DFT results

With GGA-PBE, we obtain for rutile-type RuO2 a D(E) averaged from about 0.2 eV below to about 0.2 eV above EF of 0.574 states/eV per atom. As measured, CaFCl (P4/nmm) has a volume of 17.23 Å³/atom (diffraction). Calculations on hexagonal CaFCl (space group P63/mmc, hexagonal) with PET-OMAD-S (machine-learned potential) yield a volume per atom of 17.7 Å³/atom. In the lab, CaH2 (orthorhombic, Pnma) shows a formation enthalpy of -181.5 kJ/mol. With PBE+D3(BJ), we obtain for Ni2In-type CaH2 (space group P63/mmc) (remark: doubtful: it includes the strain energy of another functional's geometry) an E_f of -0.60 eV atom⁻¹. Calculations on MoAg (space group Cmmm) (+2% biaxial strain in the (100) plane) with GGA-PBEsol yield a D(E) averaged from about 0.2 eV below to about 0.2 eV above EF of 0.709 states/eV per atom and an average Fermi velocity of 5.471 10⁵ m/s. With PBE+D3(BJ), we obtain for hexagonal NbMoS4 (space group P-6m2, hexagonal) (+1% axial strain in the [1-100] direction) a lattice parameter a of 3.244 Å, a cell length c of 11.95 Å, a calculated density of 4.865 g/cm^3, an average nearest-neighbor distance of 2.432 Å, a shortest S–X distance (X in the first shell) of 2.414 Å and a longest center-to-vertex distance in the S coordination polyhedron of 2.455 Å. Calculations on monoclinic AuNi3Sn4 (space group C2/m, monoclinic) with GGA-PBEsol yield a D(E) averaged from about 0.2 eV below to about 0.2 eV above EF of 0.485 states/eV per atom. With GGA-PBE, we obtain for Fe3Pt2Ni3 (space group P4mm) a magnetization M of 1.41 μB/atom. Calculations on trigonal Ba3SrRu2O9 (space group P-3m1, trigonal) with r²SCAN (remark: doubtful: the cell isn't fully relaxed) yield a highest spin magnetic moment among all atomic sites of 2.019 μB. With LDA, we obtain for a two-dimensional (2D) nanosheet of CoTiO2Br2 (uniaxial strain εyy = +2%, y in-plane and ⊥ shortest lattice vector) a D(E) averaged from about 0.2 eV below to about 0.2 eV above EF of 0.643 states/eV per atom, an electron spin polarization in an energy window around EF of -84.35 % and a highest spin magnetic moment among all atomic sites of 2.380 μB. With GGA-PBE, we obtain for LaNi2P2 (space group I4/mmm) (on the lattice of LaNi2Ge2) a (ρλ)_c of 11.85 10⁻¹⁶ Ω m². Calculations on TaNbSb2 (space group Imm2) with GGA-PBEsol yield a lattice parameter a of 3.680 Å, a lattice parameter b of 3.705 Å, a cell length c of 12.09 Å, a calculated density of 10.43 g/cm^3, an average nearest-neighbor distance of 2.768 Å and a shortest Nb–X distance (X in the first shell) of 2.764 Å. With PBEsol+D3, we obtain for bütschliite K2CaC2O6 (+4.5% axial strain in the [1-100] direction) a strain-induced change in total energy of 7.647 meV atom⁻¹ and a uniaxial stress (+ tensile, − compressive) of 4.141 GPa. With GGA-PBE, we obtain for trigonal Sb3Se2S (space group P-3m1, trigonal) (constrained to the Bi3Se2S lattice) (remark: doubtful) a D(E) averaged from about 0.2 eV below to about 0.2 eV above EF of 0.497 states/eV per atom. Measurements on TiO2 (anatase, I41/amd) at ambient pressure find a = 3.79, c = 9.51 Å and a density of 3.9 g/cm³. With GGA-PBE, we obtain for anatase (TiO2) (P = 3 GPa) a lattice parameter a of 3.792 Å, a cell length c of 9.599 Å, a calculated density of 3.842 g/cm^3, an average nearest-neighbor distance of 1.939 Å and a ⟨dNN⟩ (Ti site, 6-fold coordination) of 1.958 Å. With LDA, we obtain for rhombohedral TaWMoN3 (space group R3, rhombohedral) a calculated bandgap of 0.00 eV. With GGA-PBE, we obtain for orthorhombic VCo3Si8 (space group Cmmm, orthorhombic) a volume per atom of 13.7 Å³/atom. With GGA-PBEsol, we obtain for tetragonal LaMnRuSi2 (space group I-4m2, tetragonal) a magnetization M of 0.50 μB/atom. As measured, Mn3AlC (Pm-3m) has an ordered moment of 1.25 μB (perovskite type, for Mn). With GGA-PBE, we obtain for cubic Mn3AlC (space group Pm-3m, cubic) a D(E) averaged from about 0.2 eV below to about 0.2 eV above EF of 0.740 states/eV per atom, an electron spin polarization in an energy window around EF of -40.98 % and a highest spin magnetic moment among all atomic sites of 1.325 μB. With GGA-PBE, we obtain for orthorhombic MnFe2Pd2Ni7 (space group Pmm2, orthorhombic) a volume per atom of 12.1 Å³/atom. Calculations on cubic antiperovskite Sr3PbO with rSCAN yield a Hill shear modulus of 35.98 GPa, a VRH Young's modulus of 85.56 GPa, a C11 of 85.03 GPa, a C12 of 26.26 GPa, a C44 of 41.19 GPa and an isotropic Poisson ratio (VRH) of 0.189. Experimentally, CsAu (Pm-3m) has an optical gap of 2.6 eV (optical absorption). With HSE, we obtain for CsAu (space group Pm-3m) a calculated bandgap of 0.93 eV. With GGA-PBE, we obtain for rhombohedral PdCo3 (space group R-3m, rhombohedral) a magnetization M of 1.35 μB/atom. Calculations on layered LiNiO2 (space group R-3m, rhombohedral) (+1.2% biaxial strain parallel to (0001)) with SevenNet-0 (machine-learned potential) yield a strain-induced change in total energy of 1.779 meV atom⁻¹ and an avg. in-plane stress (+ = tension) of 2.732 GPa. With GGA-PBEsol, we obtain for monoclinic ordered NiGe0.375Si0.625 (space group Cm, monoclinic) (-2.4% axial strain in the [010] direction) a lattice parameter a of 11.33 Å, a lattice parameter b of 6.563 Å, a cell length c of 5.280 Å, a calculated density of 7.002 g/cm^3, an average nearest-neighbor distance of 2.287 Å and a shortest Si–X distance (X in the first shell) of 2.264 Å. Calculations on cubic Cu2AuAl (space group Fm-3m, cubic) (P = 5 GPa) with GGA-PBE yield a D(E) averaged from about 0.2 eV below to about 0.2 eV above EF of 0.261 states/eV per atom and an average Fermi velocity of 12.41 10⁵ m/s. With GGA-PBEsol, we obtain for Mn3Cu3ZnAl5 (space group P4mm) (+0.8% uniaxial strain along [100]) a D(E) averaged from about 0.4 eV below to about 0.4 eV above EF of 0.456 states/eV per atom, an electron spin polarization in an energy window around EF of -22.31 %, a highest spin magnetic moment among all atomic sites of 2.291 μB, a strain-induced change in total energy of 0.333 meV atom⁻¹ and a uniaxial stress (+ tensile, − compressive) of 1.133 GPa. Calculations on GeSi9 (space group Cm) (at 1.5 GPa) with GFN1-xTB (tight binding) yield a harmonic mean of the directional hole effective masses of 0.282 mₑ. With CHGNet 0.3.0 (machine-learned potential), we obtain for orthorhombic TiVO4 (space group Pmmm, orthorhombic) (-1.5% biaxial strain parallel to (001)) a volume per atom of 10.3 Å³/atom. Calculations on tetragonal SrMn9Ge2 (space group I41/amd, tetragonal) with GGA-PBE yield a calculated band gap on the k-point mesh, which may exceed the true gap (0 if below 0.1 eV) of 0.00 eV. Calculations on PdAgCu2 (space group P4/mmm) with PET-OMAD-S (machine-learned potential) yield an E_f of -0.03 eV atom⁻¹. With MACE-MPA-0+D3(BJ) (machine-learned potential), we obtain for monoclinic ordered LuTa0.5Nb0.5O4 (space group P2, monoclinic) (uniaxially strained by -2.25% along [100], zero transverse strain) a strain-induced change in total energy of 6.593 meV atom⁻¹ and a uniaxial stress (+ tensile, − compressive) of -8.104 GPa. With SevenNet-0 (machine-learned potential), we obtain for tetragonal Pb3SnTe4 (space group P4/mmm, tetragonal) a Hill shear modulus of 21.44 GPa, a VRH Young's modulus of 54.21 GPa, a C11 of 65.35 GPa, a C12 of 41.24 GPa, a C13 of 7.92 GPa and a C33 of 100.1 GPa.